cubic perovskite rubidium calcium trifluoride | vdW-DF3-opt2 | theoretical bandgap 6.5 eV; vs lab value: band gap 10.9 eV
L12 LaPd$_3$ (space group Pm$\bar{3}$m, cubic) | LAK | volume 20 Å³ per atom; vs lab value: volume 18.89 Å³/atom (diffraction)
La$_4$FeSb$_2$Se$_{10}$ (space group Pbcm, orthorhombic) | HSE06+D3 (remark: D3 may have made this false) | lattice constant a 15.391 angstrom | b lattice parameter 7.803 angstrom | c lattice constant 13.785 angstrom; vs lab value: a = 15.596, b = 7.869, c = 13.96 Å (293 K, diffraction, on the paper's own axes)
K$_2$CuIn$_3$Se$_6$ (space group C2/c, monoclinic) | B3LYP | lattice constant a 11.781 angstrom | b lattice parameter 11.834 angstrom | c lattice constant 21.932 angstrom | angle between the a and c axes 97.84 degrees
γ-copper monobromide | HSEsol (remark: without LO-TO splitting) | maximum zone-center phonon frequency (no LO-TO splitting) 143 cm^-1; vs lab value: highest zone-centre phonon 135 cm⁻¹ (77 K, inelastic neutron scattering)
Cs$_2$SnP$_2$Se$_6$ (space group P2$_1$/c, monoclinic) | PBE0 | lattice constant a 10.321 angstrom | b lattice parameter 13.242 angstrom | c lattice constant 11.499 angstrom | angle between the a and c axes 94.83 degrees
C49 zirconium disilicide | rVV10 | volume 17 Å³ per atom; vs lab value: volume 16.79 Å³/atom (diffraction)
monoclinic WO2 (space group P21/c) | DFT (r2SCAN) | volume 11 Å³ per atom; vs lab value: volume 11.09 Å³/atom (diffraction)
D03 Fe$_3$Ga | BLYP | formation enthalpy 0.0 eV per atom
cubic perovskite barium iridium trioxide | RPBE | compressional wave velocity v$_p$ 4.72 km s⁻¹ | transverse sound velocity 2.28 km s⁻¹ | Debye temperature θ$_D$ 315 K; vs lab value: BaIrO3 (3C): Debye temperature 335 K (calorimetric, low-temperature specific heat)
3R-zirconium(II) chloride | DFT (r2SCAN) | lattice constant a 3.405 angstrom | c lattice constant 20.221 angstrom; vs lab value: a = 3.382, c = 19.378 Å (3-layer polytype, single crystal, single-crystal X-ray diffraction)
alpha-Sr3(PO4)2 (space group R-3m) | PBE0 | C33 186 GPa | C44 41.5 GPa | C66 41.5 GPa